crystal; symmetry; case; method; remark; result; observed
α-cristobalite SiO₂; P4₁2₁2; -; Tersoff (force field); -; volume 15 Å³/atom; volume 14.36 Å³/atom (301 K, diffraction)
PtCu₆; R-3m; biaxial ε_∥ = -3%, (0001) plane; DFT (PBEsol); -; volume 12 Å³/atom; -
Al₃P₂As; I-4m2; -; MACE-MPA-0 (machine-learned potential); -; "shear modulus (Hill average) 42.04 GPa; Young's modulus (Hill average) 109.7 GPa; elastic constant C11 159.2 GPa; elastic constant C12 44.91 GPa; elastic constant C13 76.21 GPa; elastic constant C33 127.4 GPa"; -
Bi2ScIn3Sb2Te12; -; sheet, +1.5% biaxial strain in its plane; HSEsol; doubtful; electron affinity 5.1 eV; -
W₂MoS₆; P3m1; -; r2SCAN+D3(BJ); -; "lattice constant a 3.170 Å; lattice constant c 18.55 Å; density 6.750 g/cm³; mean distance to the nearest neighbour 2.403 Å; shortest distance from S to its first shell of neighbours 2.400 Å; longest distance from S to its first shell of neighbours 2.405 Å"; -
IrPtAl₂; P4/mmm; biaxial ε_∥ = +1%, (001) plane; DFT (PBE); -; "density of states within about 0.2 eV of the Fermi level 0.258 states/eV per atom; mean Fermi velocity 7.990 10⁵ m/s; energy relative to the unstrained cell 1.949 meV/atom; mean in-plane stress, positive in tension 1.955 GPa"; -
zinc-blende GaAs; F-43m; -; PBE+D3; without LO-TO splitting; highest zone-center phonon frequency 264 cm-1; highest zone-centre phonon 268.2 cm⁻¹ (far-infrared ellipsometry)
Ga₃SeS₂; C2/m; biaxial ε_∥ = -0.8%, (010) plane; PBE+D3(BJ); -; "hole mass (harmonic mean over directions) 0.314 m_e; energy relative to the unstrained cell 0.662 meV/atom; mean in-plane stress, positive in tension -0.595 GPa"; -
CaLa₂FeO₆; R-3; -; DFT-LDA; doubtful: it includes the strain energy of another functional's geometry; formation energy -3.1 eV/atom; -
VWCP; R3m; -; DFT (PBE); -; "density of states within about 0.2 eV of the Fermi level 0.526 states/eV per atom; mean Fermi velocity 3.419 10⁵ m/s; Drude plasma energy (mean over directions) 3.962 eV; Drude plasma energy (in the basal plane) 4.291 eV; Drude plasma energy (along c) 3.206 eV; resistivity times mean free path, ρλ (mean over directions) 12.65 10⁻¹⁶ Ω m²"; -
VMn₂; P-3m1; -; RPBE; -; "density of states at the Fermi level 1.187 states/eV per atom; mean Fermi velocity 3.255 10⁵ m/s"; -
Ti₂CN; P-3m1; -; GFN1-xTB (tight binding); -; volume 10 Å³/atom; -
PbVO3; P4mm; -; DFT (PBEsol); -; formation energy -1.9 eV/atom; -
EuAuIn₄; Cmcm; -; PBE+U; -; largest spin moment on one atom 6.740 μB; -
VAl₃O₆; R3; biaxial ε_∥ = +1%, (0001) plane; DFT (PBE); -; volume 9 Å³/atom; -
RuCo₂NiSi₈; P2/m; -; SevenNet-l3i5 (machine-learned potential); -; volume 13 Å³/atom; -